Computed values

| Compound | Space group | measured | Functional | Formation energy [eV/atom] |
|---|---|---|---|---|
| InMg2LaTe4 | R3m | - | r²SCAN+rVV10 | -1.1 |
| MoSi | P4/nmm | - | r2SCAN meta-GGA | -0.4 |
| Sc2LiCF3 | P63/mmc | - | r2SCAN meta-GGA | -2.8 |
| C54-TiSi2 | - | formation enthalpy -170.9 kJ/mol (powder, high-temperature calorimetry) | r2SCAN meta-GGA | -0.5 |
| LiIrZnAl | F-43m | - | DFT (PBEsol) | -0.5 |
| IrMgH4 | P4/mmm | - | r2SCAN meta-GGA | 0.1 |
| SnYLiBr6 | P312 | - | HSE06+D3 | -1.6 |
| ZnLiNaBr4 | Pna21 | - | r²SCAN+rVV10 | -1.4 |